DFT results

Formula & Symmetry & observed & Functional & Remark & Result \\
\hline
K2PdSe10 & Pbam, no. 55 & - & DFT (PBEsol) & - & cell parameter a 8.193 Å; unit-cell parameter b 16.223 Å; cell length c 11.017 Å \\
Gd5Si3 & P63/mcm & a = 8.513, c = 6.421 Å (diffraction) & DFT (PBEsol) & - & cell parameter a 8.486 Å; cell length c 6.280 Å \\
InI & Cmcm, no. 63 & a = 4.763, b = 12.781, c = 4.909 Å (diffraction, on the paper's own axes) & LAK & - & cell parameter a 4.978 Å; unit-cell parameter b 13.592 Å; cell length c 5.164 Å \\
Ba5Nb4O15 & P-3m1 & a = 5.79, c = 11.794 Å (powder XRD) & HSEsol & - & cell parameter a 5.741 Å; cell length c 11.684 Å \\
cubic Laves phase YAl2 & - & a = 7.863 Å (powder XRD) & rev-vdW-DF2 & - & cell parameter a 7.844 Å \\
CeRhAs & Pnma, no. 62 & a = 7.535, b = 4.308, c = 7.365 Å (diffraction, on the paper's own axes) & rVV10 & - & cell parameter a 7.654 Å; unit-cell parameter b 4.425 Å; cell length c 7.402 Å \\
chalcopyrite AgGaS2 & I-42d, no. 122 & a = 5.755 Å & revPBE & - & cell parameter a 5.844 Å; cell length c 10.689 Å \\
scheelite-type BaMoO4 & I4_1/a, no. 88 & a = 5.58, c = 12.821 Å (scheelite) & r2SCANh & - & cell parameter a 5.608 Å; cell length c 12.728 Å \\
zincblende ZnSe & - & a = 5.67 Å (zincblende, 300 K) & DFT (PBEsol) & - & cell parameter a 5.639 Å \\
ferruccite (NaBF4) & - & a = 6.842, b = 6.272, c = 6.795 Å (293 K, synchrotron powder XRD, on the paper's own axes) & vdW-DF3-opt2 & - & cell parameter a 6.789 Å; unit-cell parameter b 6.126 Å; cell length c 6.797 Å \\
Cu2Sb & P4/nmm, no. 129 & a = 4.001, c = 6.104 Å (C38 (Cu2Sb type)) & rev-vdW-DF2 & - & cell parameter a 4.009 Å; cell length c 6.134 Å \\
tetragonal CsAuBr3 perovskite & I4/mmm & a = 7.787 Å (tetragonal distorted perovskite, single crystal, 298 K, single-crystal X-ray diffraction) & DFT (PBE) & - & cell parameter a 7.937 Å; cell length c 11.794 Å \\
grossite CaAl4O7 & - & a = 12.894, b = 8.89, c = 5.449 Å (powder, X-ray diffraction, on the paper's own axes) & revPBE+D3 & - & cell parameter a 12.827 Å; unit-cell parameter b 8.911 Å; cell length c 5.463 Å; lattice angle β 105.68 deg \\
BiPS4 & Ibca, no. 73 & a = 10.601, b = 11.112, c = 19.661 Å (diffraction, on the paper's own axes) & OFR2 & - & cell parameter a 11.042 Å; unit-cell parameter b 10.621 Å; cell length c 19.404 Å \\
tetragonal BaC2 & I4/mmm & a = 4.4, c = 7.06 Å (C11 type) & LAK & - & cell parameter a 4.409 Å; cell length c 7.277 Å \\
CoP & Pnma & a = 5.6 Å (oP8, on the paper's own axes) & MS2 & - & cell parameter a 5.024 Å; unit-cell parameter b 3.268 Å; cell length c 5.511 Å \\
TmAu2 & I4/mmm, no. 139 & a = 3.644, c = 8.896 Å (diffraction) & MS2 & - & cell parameter a 3.630 Å; cell length c 8.850 Å \\
LiSrAl3N4 & P-1 & - & HSE06+D3 & - & cell parameter a 5.757 Å; unit-cell parameter b 7.369 Å; cell length c 9.792 Å; angle between the b and c axes 83.47 deg; lattice angle β 76.77 deg; angle between the a and b axes 79.55 deg \\
AgBiP2S6 & P-1, no. 2 & a = 6.383, b = 7.144, c = 9.537 Å (single crystal, 298 K, single-crystal X-ray diffraction, on the paper's own axes) & PBE0 & it relaxed far from the starting structure & cell parameter a 6.465 Å; unit-cell parameter b 7.556 Å; cell length c 9.975 Å; angle between the b and c axes 95.91 deg; lattice angle β 89.43 deg; angle between the a and b axes 97.01 deg \\
Cs4Ge(P2Se6)2 & Pca21 & a = 14.327, b = 7.62, c = 24.63 Å (293 K, diffraction, on the paper's own axes) & B3LYP & it relaxed far from the starting structure & cell parameter a 15.778 Å; unit-cell parameter b 8.192 Å; cell length c 25.900 Å \\
o-LiBH4 & - & - & r2SCAN meta-GGA & - & cell parameter a 7.189 Å; unit-cell parameter b 4.369 Å; cell length c 6.548 Å \\
SmPd2Al3 & P6/mmm, no. 191 & a = 5.413, c = 4.2 Å (diffraction) & vdW-DF2 & - & cell parameter a 5.535 Å; cell length c 4.325 Å \\
D022 TaAl3 & I4/mmm, no. 139 & a = 5.433 Å (D0_22, enlarged cell, a is sqrt2 times conventional) & optB88-vdW & - & cell parameter a 3.854 Å; cell length c 8.568 Å \\
KYbSiS4 & P2_1, no. 4 & a = 6.316, b = 6.557, c = 8.571 Å (single crystal, 298 K, single-crystal X-ray diffraction, on the paper's own axes) & PBE0 & - & cell parameter a 6.369 Å; unit-cell parameter b 6.590 Å; cell length c 8.639 Å; lattice angle β 107.12 deg \\
Nb2C & Pnma & - & PBE+D3 & - & cell parameter a 10.865 Å; unit-cell parameter b 3.071 Å; cell length c 4.939 Å \\
Tl3CuNb2Se12 & P2_1/c, no. 14 & - & r2SCAN0 & - & cell parameter a 9.840 Å; unit-cell parameter b 13.609 Å; cell length c 17.034 Å; lattice angle β 118.31 deg \\
cubic Gd2O3 & - & a = 10.813 Å & RPBE & - & cell parameter a 10.949 Å \\
chalcopyrite CdGeAs2 & I-42d & a = 5.943, c = 11.217 Å (tetragonal) & r2SCAN+rVV10 & - & cell parameter a 5.956 Å; cell length c 11.243 Å \\
kesterite Cu2ZnGeS4 & I-4 & a = 5.342, c = 10.51 Å (X-ray diffraction) & OFR2 & - & cell parameter a 5.280 Å; cell length c 10.488 Å \\
cubic Laves phase ZrFe2 & - & a = 7.07 Å (cubic) & RPBE & - & cell parameter a 7.102 Å \\
FeV2O4 & Fd-3m & a = 8.445 Å (powder XRD) & revPBE+D3 & D3 may have made this false & cell parameter a 8.343 Å \\
zincblende InAs & - & a = 6.06 Å (cubic) & SCAN & - & cell parameter a 6.098 Å \\